Calculated properties

NbMnFeGa (P-43m) by MACE-MPA-0 (machine-learned potential) (remark: without LO-TO splitting) -> top zone-centre optical mode 262 1/cm
BaNi2HfO6 (R-3c) by r²SCAN -> net spin moment 0.20 μB/atom
PbSnO3 (lead metastannate) (R-3) by rev-vdW-DF2 -> volume per atom 16.4 Å^3/atom; vs experiment: PbSnO3 (Fd-3m): volume 15.39 Å³/atom (diffraction)
UPt2Sn (P6_3/mmc), biaxial ε_∥ = +2.4%, (0001) plane by r²SCAN (remark: doubtful: the cell isn't fully relaxed) -> calculated bandgap energy 0.00 eV; vs experiment: unstrained UPt2Sn (ZrPt2Al type, P63/mmc): band gap 0 eV (a metal, no gap)